V₂LiSbOF₁₄ [Cc, no. 9]
functional: r²SCAN+U+rVV10
bulk modulus: 20 GPa

cesium thorium iridium silicide (CsTh₄IrSi₁₁) [P6̄m2, no. 187]
functional: r²SCAN
volume: 25.5 Å³ per atom

SnSi7 [P63mc]
functional: r²SCAN+rVV10
magnetic moment: 0.00 μB per atom

HfFe7Co16Sn7P [F-43m]
functional: r²SCAN
volume: 13.2 Å³ per atom

aluminum tungsten oxide (AlWO₄) [C2/m, no. 12]
functional: r²SCAN+U
volume: 9.9 Å³ per atom
measured: volume 9.78 Å³/atom (diffraction)

HfSc₇PdBi₇Sr₁₆O₄₈ (111) [P1̄, no. 2]
functional: r²SCAN
remark: may be polar
surface energy: 1.30 J/m²

Sr3MoO6 [R-3]
functional: DD-r²SCANH with spin-orbit coupling
calculated band gap: 4.98 eV

scandium aluminum nitride (Sc₃Al₂N₂) [I4/mmm, no. 139]
functional: r²SCAN
remark: the magnetic order is undecided
largest atomic moment: 0.37 μB
magnetisation: 0.00 T
size of the spin polarisation at Fermi level: 0.00 %
lead of parallel spins over the best other order: -1 meV per magnetic atom